Simulation summary

With EAM (force field), we obtain for the (001) monoclinic Pd5Ag2 surface [C2/c, No. 15] (7.1 Å slab) a surface energy per unit area of 1.61 J/m2.

Calculations on monoclinic ScAl3Se4Te2 [C2, No. 5] with DFT (PBEsol) yield an average electron effective mass of 0.34 m0.

With DFT (r2SCAN), we obtain for the (110) tetragonal MoMn2Ga surface [P4/mmm, No. 123] (6.3 Å slab) (remark: doubtful) an average nearest-neighbor distance ⟨dNN⟩ of 2.646 Å, a distance between the top and bottom atomic planes of the slab of 4.768 Å and a minimum distance between any two atoms of 2.601 Å.

Calculations on a neutral Ga monovacancy (V_{Ga}) in hexagonal Hf6PdGa2 [P-62m, No. 189] (27-atom supercell, elemental reference states) with AM05 (remark: doubtful: it includes the strain energy of another functional's geometry) yield an E_f of 3.62 eV.

Calculations on the (100) orthorhombic BeZnS2 surface [Pna21, No. 33] (6.2 Å slab) with r2SCAN+D3(BJ) yield a surface energy per unit area of 0.70 J/m2.

In experiments on undoped ZrO2 (phase not stated), the band gap is 5.7 eV (approximate). With DD-r2SCANH, we obtain for Zr-site Cd (Cd_{Zr}) in orthorhombic ZrO2 [Pca21, No. 29] (with 25% cadmium) a calculated maximum bandgap in the neighbourhood of the Fermi energy of 2.999 eV, a net spin magnetization integrated over the cell of 2 μB and a largest single-site spin moment (m_max) of 0.675 μB.

With rev-vdW-DF2, we obtain for Pb substituting for Ir in Mo3Ir [Pm-3n] (25% Pb) a DOS within ~0.4 eV of EF of 0.920 states/eV per atom.

Calculations on a neutral Pd-on-Cr antisite (Pd_{Cr}) in tetragonal CrPd9Cu2 [P4/mmm, No. 123] (48-atom supercell, elemental reference states) with BEEF-vdW (remark: not the ground state; doubtful: it includes the strain energy of another functional's geometry) yield an E_f of 0.38 eV.

With DFT (r2SCAN), we obtain for tetragonal Ti2Pt [I4/mmm, No. 139] a unit-cell parameter a of 3.148 Å and a cell parameter along the c axis of 9.602 Å.

With DFT (r2SCAN), we obtain for the (110) tetragonal V2NbTa2C5 surface [I4/mmm, No. 139] (4.3 Å slab) a workfunction of 3.44 eV.

In the lab, TiFe2Sn (Fm-3m) shows a volume of 13.96 Å³/atom (diffraction). Calculations on Heusler TiFe2Sn [Fm-3m] with PET-MAD-S 1.6 (machine-learned potential) yield a volume per atom of 13.5 Å3/atom.

With DFT (r2SCAN), we obtain for the (100) tetragonal Pd5Cu2Sb surface [I4/mmm, No. 139] (4.0 Å slab) a calculated Eg of 0.00 eV.

With r2SCAN+SOC, we obtain for the (110) tetragonal Y3Ag2In surface [P4/mmm, No. 123] (5.1 Å slab) a DOS within ~0.2 eV of EF of 1.315 states/eV per atom.

With hybrid DFT (HSE06), we obtain for the (10-10) hexagonal SrPt3Si2 surface [P63/mmc, No. 194] (10.9 Å slab) a calculated Eg of 0.00 eV.

With r2SCAN+rVV10, we obtain for Cu-site Pd (Pd_{Cu}) in chalcopyrite CuAlSe2 (1 of 16 replaced) (remark: doubtful: it includes the strain energy of another functional's geometry) a ΔE_sub of 1.01 eV.

With DFT (LDA), we obtain for the (001) tetragonal MgRhZn surface [I4/mmm, No. 139] (6.8 Å slab) (remark: doubtful) a DOS within ~0.2 eV of EF of 0.327 states/eV per atom.